Nb2Si2CGe3 in Cmm2 | GGA-PBE | DOS near EF (about ±0.4 eV) 0.439 states/eV per atom
CuAu-ordered AlGaAs2 in P-4m2, uniaxial [100] strain of +1% | DFT-LDA | ΔE vs. the undeformed cell 0.765 meV/atom | uniaxial tensile stress (negative in compression) 1.122 GPa
RuAl2 in I4/mmm, at 4 GPa | GGA-PBEsol | mean atomic volume 13 Å³ per atom
β-quartz SiO2, biaxial ε∥ = -1%, (10-10) plane | r²SCAN | mean atomic volume 14 Å³ per atom; vs measured: unstrained SiO2 (P6222): volume 13.23 Å³/atom (diffraction)
AgPbCr2F9 in C2/c | PBE+U | largest single-site spin moment (m_max) 2.920 μ_B
Cs2SiCl2F4 in I4/mmm, +1% biaxial strain in the (110) plane, other dimensions held | r²SCAN | ⟨dNN⟩ 2.182 Å | shortest Si–neighbor distance in the first coordination shell 1.684 Å | longest Si–neighbour distance in the first coordination sphere 1.686 Å
KTiSe2 in R3m | GGA-PBE | mean atomic volume 25 Å³ per atom
La2GaAlO6 in R-3, on the lattice of In2GaAlO6 | GGA-PBEsol | average electron effective mass 0.77 m₀